With PBEsol, we obtain for rhombohedral ordered Mg0.5Cd0.5HfO3 (#146) (+3.38% shear, axes [0001] and [11-20]) an average nearest-neighbour interatomic distance of 2.049 angstrom, a minimum first-shell distance around Hf of 2.024 angstrom and a distance from Hf to its farthest first-shell neighbor of 2.158 angstrom.
With PET-OMat-S (machine-learned potential), we obtain for tetragonal NiCu2Al3 (#123) an elastic tensor component C44 of 87.04 GPa and a ν_VRH of 0.358.
Calculations on orthorhombic InB3N3As (#25) with r²SCAN+rVV10 yield a calculated band gap Eg of 0.00 eV.
With r2SCAN, we obtain for tetragonal ZrNbCN (#123) a density of states within about 0.2 eV of the Fermi energy of 0.357 states/eV per atom and an average vF of 8.158 10⁵ m/s.
With MACE-MPA-0 (machine-learned potential), we obtain for Al2TaNbO8 (C2/m) a mean atomic volume of 10.7 Å3/atom.
With PBE, we obtain for monoclinic ScIn4AlN6 (#8) (uniaxially strained by -1% along [100]) a mean atomic volume of 14.8 Å3/atom.
With PBE, we obtain for tetragonal MoAl2 (#139) (remark: without LO-TO splitting) a highest-frequency Γ mode without LO–TO splitting of 303 cm^-1.
With r²SCAN+rVV10, we obtain for BP (P63/mmc) (remark: doubtful: the gap is so narrow that the bands may be crossed or inverted) a calculated lowest direct band-gap energy E_dir of 0.270 eV. When BP (F-43m) is measured, the smallest direct gap is 4.25 eV (film, photo- and electroreflectance).